compound & space group & case & method & result & experiment \\
\hline
PbInO2Cl & P4mm & - & r2SCAN+rVV10 & average volume per atom 20.2 Å3/atom & - \\
SrPa2O6 & P4/mmm & - & r²SCAN & net spin moment 0.00 μB/atom & - \\
Hf(AsO$_4$)Cl & P4/nmm, No. 129 & gap: HSE06, wavelength: 589, thickness: 500 & an independent-particle absorption spectrum (r2SCAN, shifted to HSE06's gap) & Abbe number V$_d$ 45.6 & - \\
SrEuTe$_2$ & R$\bar{3}$m, No. 166 & - & r²SCAN & largest atomic magnetic moment 6.92 μB; magnetization 0.56 T; lowest energy among non-FM spin configurations, referenced to FM 1 meV per magnetic atom & - \\
BiTh3Se4I & Pm & - & HSEsol & computed lowest direct bandgap 0.35 eV; mass per unit volume 9.28 g/cm^3; E$_{compound}$ − E$_{competing}$ phases 64 meV atom⁻¹ & - \\
K$_3$FeTe$_2$O$_9$ & P6$_3$/mmc, No. 194 & - & HSE06 & formation energy -1.38 eV/atom & - \\
Fe$_4$Co$_{11}$Cu & P$\bar{4}$3m, No. 215 & - & r²SCAN & largest atomic magnetic moment 2.95 μB; magnetization 2.11 T; abs(P(E$_F$)) 68 %; lowest energy among non-FM spin configurations, referenced to FM 184 meV per magnetic atom & - \\
LiTlO2 & I41/amd & - & r2SCANh & computed lowest direct bandgap 2.48 eV; computed E$_g$^SOC 1.16 eV; mass per unit volume 8.56 g/cm^3; E$_{compound}$ − E$_{competing}$ phases 34 meV atom⁻¹ & - \\
CrNbO$_4$ & Pnc2, No. 30 & - & HSE06 & computed E$_{gap}$ 3.47 eV & CrNbO4 (alloy, P42/mnm): band gap 2.39 eV (UV-vis diffuse reflectance) \\
Ca$_3$NiMnO$_6$ & R$\bar{3}$c, No. 167 & ion: O, by: vacancy & the learned potential PET-OMat (on structures that it relaxed and DFT didn't) & O vacancy migration barrier from a machine-learned potential 1.17 eV; ML-potential V_O diffusion barrier E$_{mig}$ for transport in all three directions 1.25 eV & - \\
PbSe & Pm-3m & - & PBE & net spin moment 0.00 μB/atom & - \\
TlH2PO4 & P1 & - & HSE06 & computed lowest direct bandgap 5.72 eV & - \\
Ba$_2$LaNbO$_6$ & C2/m, No. 12 & - & r2SCANh & computed E$_{gap}$ 4.44 eV & - \\
LiMg$_2$AlF$_8$ & Cmm2, No. 35 & - & r²SCAN & mass per unit volume 3.16 g/cm^3; E$_{compound}$ − E$_{competing}$ phases 13 meV atom⁻¹; E$_{coh}$ per atom 5.04 eV/atom & - \\
VClF2 & I41/amd & - & r²SCAN & net spin moment 0.50 μB/atom & - \\
YPaBr$_8$ & P2/c, No. 13 & - & HSE06 & computed lowest direct bandgap 3.38 eV & - \\
Tl$_2$VBr$_2$Cl$_4$ & Fmmm, No. 69 & - & r2SCAN+rVV10 & mass per unit volume 5.32 g/cm^3; E$_{compound}$ − E$_{competing}$ phases -1 meV atom⁻¹; E$_{coh}$ per atom 3.27 eV/atom & - \\
NiMn$_2$Cr$_2$Se$_6$ & R$\bar{3}$, No. 148 & - & HSE06 & E$_g$^HSE06 0.95 eV & - \\
MnAlCl5 & C2/c & - & r2SCAN+U & average volume per atom 27.1 Å3/atom & - \\
Fe2NiBe4Si2 & Fddd & - & HSE06 & computed lowest direct bandgap 1.01 eV & - \\
NaVS$_2$ & Cm, No. 8 & - & HSE06 & computed lowest direct bandgap 1.70 eV & - \\
Sc2NiAl4Si2 & I4/mmm & - & r²SCAN & net spin moment 0.00 μB/atom & - \\
BeAl$_2$GeO$_6$ & P2$_1$, No. 4 & - & HSE06 & computed E$_{gap}$ 6.31 eV & - \\
KCo2O4 & P21/m & - & r²SCAN & computed E$_{gap}$ 0.00 eV & - \\